Simulation summary

compound & symmetry & system & theory & remark & result & measured \\
\hline
MnCo$_3$ & P-6m2 & - & LDA & - & density of electronic states g(E) within roughly 0.2 eV on either side of the Fermi level 1.384 states/eV per atom; ⟨v$_F$⟩ 2.680 10⁵ m/s; degree of spin polarisation around E$_F$ 8.21 %; maximum spin magnetic moment on a single atom 1.108 Bohr magnetons & Co0.75Mn0.25 (alloy, Fm-3m): ordered moment 0.6 μB (for Co, average moment) \\
3R-tungsten(IV) sulfide & R3m & +3.6% [1-100]/[0001] shear strain & LDA & - & lowest q = 0 optical phonon frequency ν$_{opt}$ (minus sign if imaginary) 301.3 1/cm & - \\
Ga$_4$AlSb$_5$ & I-4 & - & PET-OMat-S (machine-learned potential) & - & C$_{44}$ 37.90 GPa; Voigt-Reuss-Hill Poisson ratio ν$_{VRH}$ 0.235; Vickers hardness (empirical model) 4.540 GPa; longitudinal acoustic velocity (polycrystalline average) 4.145 km/s; speed of sound (shear waves, polycrystal) 2.440 km/s; Debye temperature from elastic constants 258.9 K & - \\
In$_2$GaAlO$_6$ & Cm & +1.6% uniaxial deformation along [010] & GGA-PBE & - & CBM effective mass 0.22 m0 & - \\
ScInAl$_2$O$_6$ & R3 & - & MACE-MPA-0 (machine-learned potential) & - & heat of formation -2.85 eV/atom & - \\
Co4NiSi10 & R-3m & +0.8% biaxial strain in the (10-10) plane & PET-OMAD-S (machine-learned potential) & - & atomic volume 12.7 Å³ per atom & - \\
W$_3$Mo$_5$N$_8$ & Cm & - & PET-OMAD-S (machine-learned potential) & - & atomic volume 9.9 Å³ per atom & - \\
GaInN$_2$ & R-3m & (0001)-plane biaxial strain: -2.4% & r2SCAN+rVV10 & - & calculated lowest direct bandgap 1.338 eV & In0.5Ga0.5N (alloy, wurtzite, P63mc): band gap 1.75 eV (film, 295 K, optical absorption) \\
SrMnB3O7 & Cmme & - & r²SCAN & - & net magnetic moment μ 0.33 Bohr magnetons per atom & - \\
W$_3$Al & Immm & +2.4% uniaxial deformation along [001] & PET-OMAD-S (machine-learned potential) & - & atomic volume 15.5 Å³ per atom & - \\
Ni3Al2 & P4/mmm & +1.5% biaxial strain in the (001) plane & GGA-PBE & doubtful & maximum spin magnetic moment on a single atom 0.189 Bohr magnetons & - \\
AuIn & P4/mmm & +3% uniaxial deformation along [001] & GGA-PBEsol & - & density of electronic states g(E) within roughly 0.2 eV on either side of the Fermi level 0.290 states/eV per atom; energy relative to the unstrained structure 6.391 meV atom⁻¹; σ (uniaxial, tension positive) 2.988 GPa & - \\
Cs2KInI6 & Fm-3m & -2.4% biaxial strain in the (001) plane & r²SCAN & - & D$_{calc}$ 4.179 g/cm^3; mean nearest-neighbour (NN) spacing 3.213 Å; minimum first-shell coordination distance d$_{min}$ of K 3.227 Å; largest K–ligand distance in the first coordination shell 3.355 Å; strain along the (001) plane normal 0.936 % & - \\
SnSiO$_4$ & P-3m1 & - & GGA-PBEsol & - & CBM effective mass 0.45 m0 & - \\
CuAu-I ordered InGaAs$_2$ & - & +3% uniaxial deformation along [110] & GGA-PBEsol & - & lowest q = 0 optical phonon frequency ν$_{opt}$ (minus sign if imaginary) 57.79 1/cm & - \\
Ti$_2$VMoN$_2$ & Imm2 & -1% uniaxial deformation along [010] & GGA-PBEsol & - & density of electronic states g(E) within roughly 0.2 eV on either side of the Fermi level 0.774 states/eV per atom; energy relative to the unstrained structure 1.546 meV atom⁻¹; σ (uniaxial, tension positive) -3.857 GPa & - \\
Na$_3$SI & R3 & in the Ag$_3$SI lattice & GGA-PBE & - & bulk modulus 46 GPa & - \\
Ni$_2$PCl & P-4m2 & - & MACE-MPA-0 (machine-learned potential) & without LO-TO splitting & highest phonon wavenumber at q = 0 (without LO–TO splitting) 362 1/cm & - \\
Mg4SnSiO8 & C2/m & - & SevenNet-0 (machine-learned potential) & - & heat of formation -2.48 eV/atom & - \\
ZrSiC$_2$ & R3m & (0001)-plane biaxial strain: +1.2% & GGA-PBEsol & - & lowest q = 0 optical phonon frequency ν$_{opt}$ (minus sign if imaginary) 134.3 1/cm & - \\
Li$_2$MnFeO$_4$ & P2 & (001)-plane biaxial strain: -0.5% & GGA-PBE & - & atomic volume 9.1 Å³ per atom & - \\
zincochromite (zinc chromite) & - & - & GGA-PBE & not the ground state & net magnetic moment μ 0.86 Bohr magnetons per atom & - \\
InTe & I4/mcm & +3% biaxial strain in the (001) plane, other dimensions held & GGA-PBEsol & - & energy relative to the unstrained structure 9.083 meV atom⁻¹; mean in-plane normal stress in the tension-positive convention 1.468 GPa & - \\
SrCeO3 & P3m1 & -3% biaxial strain in the (0001) plane & GGA-PBE & - & strain along the (0001) plane normal 3.097 % & - \\
Hf$_3$TiO$_8$ & Amm2 & - & GGA-PBEsol & doubtful & hole eff. mass (directional harmonic avg.) 1.511 m0 & - \\
Sc2GaN3 & P-3m1 & - & GGA-PBEsol & - & ε$_s$ 45.8 & - \\
tetragonal hafnium(IV) oxide & - & (001)-plane biaxial strain: +2.25%, cell clamped out of plane & LDA & - & energy relative to the unstrained structure 21.06 meV atom⁻¹; mean in-plane normal stress in the tension-positive convention 14.09 GPa & - \\
Mg$_4$CBr$_4$ & I4/mmm & external pressure of 1.5 GPa & GGA-PBE & doubtful & hole eff. mass (directional harmonic avg.) 0.405 m0 & - \\
Ga$_3$AlN$_4$ & Pm & -1.2% uniaxial deformation along [010] & vdW-DF-C09 & - & calculated bandgap 2.44 eV & Ga3AlN4 (alloy, P63mc): band gap 3.95 eV (film, 106 nm, 300 K, spectroscopic ellipsometry) \\
BaVO2S & Pmm2 & spins alternating (001) planes & r2SCAN+rVV10 & doubtful: it includes the strain energy of another functional's geometry & ΔE with respect to the FM-initialized state 10.80 meV per V atom & - \\
Sn$_3$ZnO$_4$ & Pmm2 & (001)-plane biaxial strain: +3% & PBE+D3 & - & atomic volume 18.6 Å³ per atom & - \\
CaPt$_2$P$_2$ & I4/mmm & - & optB88-vdW & - & atomic volume 17.6 Å³ per atom & - \\